First-principles data

V2AlC in R3m by PET-OMat-S (machine-learned potential) -> shear modulus (Hill average) 124.1 GPa, Young's modulus (Hill average) 298.9 GPa, energy relative to the P63/mmc structure 14.44 meV/atom, Poisson's ratio (Hill average) 0.204, longitudinal speed of sound in a polycrystal 8.286 km/s, transverse speed of sound in a polycrystal 5.053 km/s; vs expt.: V2AlC (211 MAX phase, P63/mmc): Young's modulus 283 GPa, Poisson's ratio 0.2; V2AlC (P63/mmc): shear modulus 116 GPa (polycrystal, ultrasonic speeds of sound), longitudinal speed of sound 7.989 km/s (polycrystal, ultrasonic speeds of sound), transverse speed of sound 4.913 km/s (polycrystal, ultrasonic speeds of sound)
CoPt$_{5}$ in P4/mmm by MACE-MPA-0 (machine-learned potential) -> shear modulus (Hill average) 72.16 GPa, Young's modulus (Hill average) 197.9 GPa, elastic constant C11 401.1 GPa, elastic constant C12 160.5 GPa, elastic constant C13 216.2 GPa, elastic constant C33 316.0 GPa
Co2InBi2 in P21/m by PET-OMat-S (machine-learned potential) -> shear modulus (Hill average) 32.12 GPa, Young's modulus (Hill average) 83.47 GPa, Poisson's ratio (Hill average) 0.299, longitudinal speed of sound in a polycrystal 3.281 km/s, transverse speed of sound in a polycrystal 1.755 km/s, elastic Debye temperature 212.5 K
SrGeH$_{6}$ in Fm-3m by SevenNet-0 (machine-learned potential) -> shear modulus (Hill average) 6.64 GPa, Young's modulus (Hill average) 17.55 GPa, elastic constant C11 39.13 GPa, elastic constant C12 4.98 GPa, elastic constant C44 3.09 GPa, Poisson's ratio (Hill average) 0.321
CaAg$_{6}$Si$_{2}$ in P4/mmm by DFT-r2SCAN (remark: doubtful) -> shear modulus (Hill average) 32.84 GPa, Young's modulus (Hill average) 87.90 GPa, elastic constant C12 56.02 GPa, elastic constant C33 129.9 GPa, Poisson's ratio (Hill average) 0.338, longitudinal speed of sound in a polycrystal 4.238 km/s
Ta$_{4}$Nb$_{3}$W in P4/mmm by PET-MAD-S 1.6 (machine-learned potential) -> shear modulus (Hill average) 33.72 GPa, Young's modulus (Hill average) 93.25 GPa, elastic constant C11 175.3 GPa, elastic constant C12 112.2 GPa, elastic constant C13 113.5 GPa, elastic constant C33 166.1 GPa
Cr$_{3}$Ti$_{4}$ in I4/mmm by PET-OMat-S (machine-learned potential) -> shear modulus (Hill average) 21.35 GPa, Young's modulus (Hill average) 60.70 GPa, elastic constant C11 218.5 GPa, elastic constant C12 93.94 GPa, elastic constant C13 95.02 GPa, elastic constant C33 167.8 GPa
AuAg$_{2}$In$_{4}$ in C2/m by PET-OMAD-S (machine-learned potential) -> shear modulus (Hill average) 15.97 GPa, Young's modulus (Hill average) 44.46 GPa, Poisson's ratio (Hill average) 0.392, longitudinal speed of sound in a polycrystal 3.079 km/s, transverse speed of sound in a polycrystal 1.298 km/s, elastic Debye temperature 156.4 K
ordered Hf$_{0.8}$Zr$_{0.2}$SSe in P3m1 by SevenNet-0+D3(BJ) (machine-learned potential) -> shear modulus (Hill average) 23.51 GPa, Young's modulus (Hill average) 59.35 GPa, elastic constant C11 114.0 GPa, elastic constant C12 34.68 GPa, elastic constant C13 16.14 GPa, elastic constant C33 49.53 GPa
Mn$_{2}$B$_{2}$Ga in Cmmm by PET-OMat-S (machine-learned potential) -> shear modulus (Hill average) 82.74 GPa, Young's modulus (Hill average) 215.4 GPa, Poisson's ratio (Hill average) 0.301, longitudinal speed of sound in a polycrystal 6.364 km/s, transverse speed of sound in a polycrystal 3.394 km/s, elastic Debye temperature 536.7 K
Mg$_{6}$SnO$_{8}$ in Fm-3m by rigid-ion Morse (force field) -> shear modulus (Hill average) 76.97 GPa, Young's modulus (Hill average) 193.5 GPa, elastic constant C11 213.1 GPa, elastic constant C12 92.70 GPa, elastic constant C44 90.74 GPa, Poisson's ratio (Hill average) 0.257
LiVPtZn in F-43m by PET-OMat-S (machine-learned potential) -> shear modulus (Hill average) 58.05 GPa, Young's modulus (Hill average) 154.8 GPa, elastic constant C11 189.4 GPa, elastic constant C12 137.3 GPa, elastic constant C44 98.43 GPa, Poisson's ratio (Hill average) 0.333
Co5Fe3 in Cmmm by MEAM (force field) -> shear modulus (Hill average) 80.16 GPa, Young's modulus (Hill average) 213.7 GPa, Poisson's ratio (Hill average) 0.333, longitudinal speed of sound in a polycrystal 6.196 km/s, transverse speed of sound in a polycrystal 3.099 km/s, elastic Debye temperature 458.6 K
MgGa$_{2}$SnO$_{6}$ in R3 by SevenNet-0 (machine-learned potential) -> shear modulus (Hill average) 66.94 GPa, Young's modulus (Hill average) 176.8 GPa, elastic constant C11 282.9 GPa, elastic constant C12 138.3 GPa, elastic constant C13 98.24 GPa, elastic constant C33 251.2 GPa
RbHg4Bi3 in P4/mmm by SevenNet-l3i5 (machine-learned potential) -> shear modulus (Hill average) 4.97 GPa, Young's modulus (Hill average) 14.06 GPa, elastic constant C11 37.05 GPa, elastic constant C12 25.00 GPa, elastic constant C13 23.88 GPa, elastic constant C33 31.08 GPa
cubic pyrochlore calcium pyrotantalate by DFT-r2SCAN -> shear modulus (Hill average) 107.6 GPa, Young's modulus (Hill average) 265.0 GPa, elastic constant C11 289.7 GPa, elastic constant C12 102.0 GPa, elastic constant C44 117.9 GPa
TaVW$_{6}$ in Cmmm by PET-OMat-S (machine-learned potential) -> shear modulus (Hill average) 104.2 GPa, Young's modulus (Hill average) 276.8 GPa, Poisson's ratio (Hill average) 0.328, longitudinal speed of sound in a polycrystal 4.857 km/s, transverse speed of sound in a polycrystal 2.457 km/s, elastic Debye temperature 325.1 K
CsSbTe$_{2}$ in R3m by PET-OMat-S (machine-learned potential) -> shear modulus (Hill average) 11.17 GPa, Young's modulus (Hill average) 28.73 GPa, elastic constant C11 33.10 GPa, elastic constant C12 12.76 GPa, elastic constant C13 17.57 GPa, elastic constant C33 42.46 GPa
Mo$_{3}$Te$_{2}$S$_{2}$ in C2/m by MACE-MPA-0 (machine-learned potential) -> shear modulus (Hill average) 47.63 GPa, Young's modulus (Hill average) 120.4 GPa, Poisson's ratio (Hill average) 0.264, longitudinal speed of sound in a polycrystal 4.494 km/s, transverse speed of sound in a polycrystal 2.546 km/s, elastic Debye temperature 312.6 K
Hf3Pd in Pm-3n by PET-OMat-S (machine-learned potential) -> shear modulus (Hill average) 29.08 GPa, Young's modulus (Hill average) 80.67 GPa, elastic constant C11 195.2 GPa, elastic constant C12 80.63 GPa, elastic constant C44 17.80 GPa, Poisson's ratio (Hill average) 0.387
Ag$_{7}$Pb in Fm-3m by GFN1-xTB (tight binding) -> shear modulus (Hill average) 22.27 GPa, Young's modulus (Hill average) 62.52 GPa, elastic constant C11 126.5 GPa, elastic constant C12 98.98 GPa, elastic constant C44 30.73 GPa, Poisson's ratio (Hill average) 0.404
CaBiPO$_{6}$ in P312 by DFT-PBEsol -> shear modulus (Hill average) 53.41 GPa, Young's modulus (Hill average) 138.1 GPa, elastic constant C11 256.9 GPa, elastic constant C12 131.6 GPa, elastic constant C13 51.22 GPa
NbWGaC in Pm by PET-MAD-S 1.6 (machine-learned potential) -> shear modulus (Hill average) 101.8 GPa, Young's modulus (Hill average) 260.5 GPa, Poisson's ratio (Hill average) 0.279, longitudinal speed of sound in a polycrystal 5.532 km/s, transverse speed of sound in a polycrystal 3.063 km/s, elastic Debye temperature 424.5 K
ordered Hf$_{0.5}$Zr$_{0.5}$IrCoIn in P-4m2 by SevenNet-0 (machine-learned potential) -> shear modulus (Hill average) 24.94 GPa, Young's modulus (Hill average) 71.40 GPa, elastic constant C11 227.8 GPa, elastic constant C12 127.5 GPa, elastic constant C13 167.6 GPa, elastic constant C33 184.2 GPa
Mo$_{6}$PtNi$_{2}$ in P-3m1 by EAM (force field) -> shear modulus (Hill average) 28.13 GPa, Young's modulus (Hill average) 77.64 GPa, elastic constant C11 166.4 GPa, elastic constant C12 81.96 GPa, elastic constant C13 70.38 GPa, elastic constant C33 193.1 GPa
FeTi$_{2}$Si$_{2}$ in Immm by PET-OMat-S (machine-learned potential) -> shear modulus (Hill average) 89.14 GPa, Young's modulus (Hill average) 226.0 GPa, Poisson's ratio (Hill average) 0.268, longitudinal speed of sound in a polycrystal 7.540 km/s, transverse speed of sound in a polycrystal 4.247 km/s, elastic Debye temperature 584.2 K
FeCo$_{2}$Ni in I-4m2 by MEAM (force field) -> shear modulus (Hill average) 81.02 GPa, Young's modulus (Hill average) 215.0 GPa, elastic constant C11 276.8 GPa, elastic constant C12 184.2 GPa, elastic constant C13 164.8 GPa, elastic constant C33 280.9 GPa
K$_{2}$GeBr$_{6}$ in I4/m, keeping the K$_{2}$GeCl$_{6}$ lattice by DFT-PBEsol -> shear modulus (Hill average) 8.87 GPa, Young's modulus (Hill average) 24.74 GPa, elastic constant C11 57.16 GPa, elastic constant C12 18.01 GPa, elastic constant C13 40.75 GPa
ordered YHf$_{0.5}$Zr$_{0.5}$Rh$_{6}$ in I4/mmm by PET-OMat-S (machine-learned potential) -> shear modulus (Hill average) 83.77 GPa, Young's modulus (Hill average) 216.0 GPa, elastic constant C11 241.8 GPa, elastic constant C12 131.0 GPa, elastic constant C13 135.0 GPa, elastic constant C33 252.5 GPa
ordered LiCdP$_{0.5}$Sb$_{0.5}$ in R3m by DFT-PBEsol -> shear modulus (Hill average) 28.57 GPa, Young's modulus (Hill average) 71.91 GPa, elastic constant C11 86.58 GPa, elastic constant C12 32.89 GPa, elastic constant C13 27.36 GPa, elastic constant C33 98.77 GPa
BaFePdP$_{2}$ in F222, keeping the BaFeNiP$_{2}$ lattice by DFT-r2SCAN (remark: doubtful: the cells may be in different spin or electronic states, so their differences needn't come from the stated change) -> shear modulus (Hill average) 49.46 GPa, Young's modulus (Hill average) 126.5 GPa
BePbN$_{2}$ in I-42d by DFT-PBEsol -> shear modulus (Hill average) 81.41 GPa, Young's modulus (Hill average) 205.6 GPa, elastic constant C11 216.7 GPa, elastic constant C12 115.2 GPa, elastic constant C13 106.8 GPa